First-principles data

Cu, slab cut parallel to the (111) plane, ca. 10 Å thick, outermost copper exchanged for silver by DFT (PBEsol) => vacuum work function 4.9 eV
CoNi in Fd-3m, (001) surface, 6.9 Å film by rev-vdW-DF2 => vacuum work function 5.0 eV
TiGeSi in P2/c, (001) surface, 8.6 Å film by DFT (r2SCAN) => vacuum work function 3.9 eV
B1 Co1 Ni1 in Ima2, orthorhombic, (0 1 0) surface, slab thickness = 9.8 Å by DFT (PBEsol) => vacuum work function 4.4 eV
Cd1 Ni1 O2 in P3m1, trigonal, (11-20) surface, slab thickness = 6.5 Å by DFT (PBE) => vacuum work function 4.3 eV
Br1 Cl2 Cs1 Cu1 in Cmcm, orthorhombic, (1 0 0) surface, slab thickness = 14.5 Å by r2SCAN+D3(BJ)-ATM => vacuum work function 5.6 eV
Ge1 Si1 W1 in Cm, monoclinic, (0 1 0) surface, slab thickness = 6.9 Å by DFT (PBEsol) => vacuum work function 4.4 eV
ordered PtGe0.5Si0.5 in Pmn21, orthorhombic, (1 0 0) surface, slab thickness = 5.4 Å by DFT (PBEsol) => vacuum work function 4.8 eV
Cl1 I1 Ni1 in R3m, rhombohedral, nanosheet, 2 ML by DFT (LDA) (remark: doubtful) => vacuum work function 5.7 eV
Ag1 Al5 in P2/m, monoclinic, (0 0 1) surface, slab thickness = 13.9 Å by DFT (r2SCAN) => vacuum work function 4.1 eV
C1 Ge4 Si3 in P3m1, trigonal, (11-20) surface, slab thickness = 5.6 Å by DFT (LDA) => vacuum work function 4.9 eV
Nb2As3P in C2/m, (100) surface, 13.8 Å film by DFT (PBE) => vacuum work function 4.9 eV
Al1 Ni1 in P213, cubic, (0 0 1) surface, slab thickness = 11.6 Å by PW91 => vacuum work function 4.4 eV; vs lab value: Al1 Ni1 (CsCl structure (B2), Pm-3m): work function 4.81 eV ((110) face, photoemission low-energy cutoff)
SnPb2CGe2 in I-4m2, (100) surface, 8.3 Å film by rev-vdW-DF2 => vacuum work function 4.3 eV
B2 CoFe, (1 1 0) surface, slab thickness = 11.9 Å by DFT (PBEsol) => vacuum work function 5.0 eV
Al4 Cd1 Pt1 in R-3m, rhombohedral, (11-20) surface, slab thickness = 6.4 Å by DFT (PBEsol) => vacuum work function 4.5 eV